We ran MS-B86bl on gray As (space group R-3m) (+4.5% uniaxial strain along [11-20]) and found that its computed band gap E_g is 0.00 eV. In the lab, unstrained As (Cmce) shows a band gap of 0.29 eV (quoted from a scanning tunnelling study).

When orthorhombic lead(II) oxide (+1.6% strain along the [001] axis, no transverse cell relaxation) is calculated with HSE06+D3, the computed band gap E_g is 3.06 eV. In experiments on unstrained PbO (β-PbO massicot, orthorhombic, Pbcm), the band gap is 2.7 eV.

We ran MACE-MPA-0 (machine-learned potential) on Zr4AlN5 (space group #166) (remark: without LO-TO splitting) and found that its highest phonon wavenumber at q = 0 (without LO–TO splitting) is 604 cm-1.

We ran DFT-PBEsol on zinc selenide (ZnSe) (space group #136) and found that its elastic stiffness constant C33 is 114.0 GPa, its elastic stiffness constant C44 is 21.50 GPa, its polycrystalline Poisson's ratio ν (Hill average) is 0.352, its longitudinal wave speed c_L in a polycrystal is 4.107 km s⁻¹, its polycrystalline transverse sound velocity is 1.963 km s⁻¹ and its Θ_D (elastic) is 229.1 K. When ZnSe (F-43m) is measured, the longitudinal speed of sound is 4.58 km/s, the transverse speed of sound is 2.46 km/s and the Debye temperature is 271 K. When ZnSe (zinc blende, F-43m) is measured, the Poisson's ratio is 0.28.